| Formula | Symmetry | Case | Functional | Result | experiment |
|---|---|---|---|---|---|
| Li₂O | P4₂/mnm | biaxial ε_∥ = -2.4%, (110) plane | TASK | calculated smallest direct gap 5.525 eV | - |
| Zr3GeO8 | Pmmm | - | r²SCAN+D3(BJ) | calculated smallest direct gap 2.009 eV | - |
| AlInN₂ | P4̄m2 | under uniaxial strain of +2% in the [100] direction | r²SCANh | calculated smallest direct gap 2.113 eV | Al0.5In0.5N (alloy, wurtzite, P63mc): optical gap = 2.56 eV (film, sputtered on sapphire, degenerate n-type 10^20-10^21 cm-3, Burstein-Moss shifted) |
| In₂Al₃P₂Sb₃ | R3m | under 1 GPa pressure | HSE06 hybrid DFT | calculated smallest direct gap 0.507 eV | - |
| Pb₃O₄ | Pbam | [010] axis strained by +4.5%, remaining dimensions unchanged | HSE06 hybrid DFT | calculated smallest direct gap 2.523 eV | - |
| LiZnN | F-43m | - | HSE06@PBE | calculated smallest direct gap 1.923 eV | band gap = 1.98 eV (photoacoustic spectroscopy) |
| BeHg2STe2 | P3m1 | - | HSE06 hybrid DFT | calculated smallest direct gap 0.383 eV; m_h* (harmonic average over directions) 0.120 m0 | - |
| Zn2Ga3AlO8 | R-3m | +1.5% biaxial strain in the (0001) plane | r2SCAN meta-GGA | calculated smallest direct gap 3.415 eV | - |
| GeS | P3m1 | - | HSE06 hybrid DFT | calculated smallest direct gap 2.459 eV | GeS (Pnma): smallest direct gap = 1.7 eV (single crystal, 20 K, photoreflectance) |
| Ga₄N₃P | I4̄2m | - | DFT-LDA | calculated smallest direct gap 0.753 eV | - |
| AgMn2InTe4 | I-42m | -1.5% biaxial strain in the (001) plane | MS0 | calculated smallest direct gap 1.441 eV | - |
| MgHfSe₃ | R3̄ | - | WC | calculated smallest direct gap 1.689 eV | - |
| Al₂AsPSe₈ | P1 | using the Sc₂AsPSe₈ cell parameters | DFT-LDA | calculated smallest direct gap 0.689 eV | - |
| paratellurite (TeO₂) | - | biaxial ε_∥ = -1%, (110) plane | HISS | calculated smallest direct gap 4.800 eV | unstrained TeO2 (alpha-TeO2 (paratellurite), P41212): smallest direct gap = 3.79 eV (powder, diffuse reflectance spectroscopy) |
| Mg₂Zn₂SeTe₃ | P4̄m2 | using the Cd₂Zn₂SeTe₃ cell parameters | PBE0 | calculated smallest direct gap 3.074 eV | - |
| La3NOS2 | C2/m | +0.75% shear strain between [100] and [010] | HSE06 hybrid DFT | calculated smallest direct gap 2.928 eV | - |
| Mg₃CdZn₂Se₆ | P3m1 | - | TPSSh | calculated smallest direct gap 2.067 eV | - |
| SrZrTeO₆ | P312 | - | AM05 | calculated smallest direct gap 2.904 eV | - |
| Mg₆GeO₈ | Fm3̄m | - | mBJ | calculated smallest direct gap 6.630 eV | - |
| GaAlN₂ | P3m1 | biaxial ε_∥ = -1.2%, (101̄0) plane | WC | calculated smallest direct gap 3.022 eV | - |
| In4Se3S | R3m | at 2 GPa | HLE17 | calculated smallest direct gap 0.957 eV | - |
| Na₂PbHgCl₆ | R3 | under uniaxial strain of +1.5% in the [11̄00] direction | HSE06 hybrid DFT | calculated smallest direct gap 3.760 eV | - |
| TlSrFCl₂ | P2₁/m | - | HSE06 hybrid DFT | calculated smallest direct gap 5.310 eV | - |
| FeAsTe | P21/c | -3% uniaxial strain along [010], other dimensions held | HISS | calculated smallest direct gap 1.821 eV; total energy per atom referenced to zero strain 13.76 meV/atom; uniaxial tensile stress (negative in compression) -8.722 GPa | - |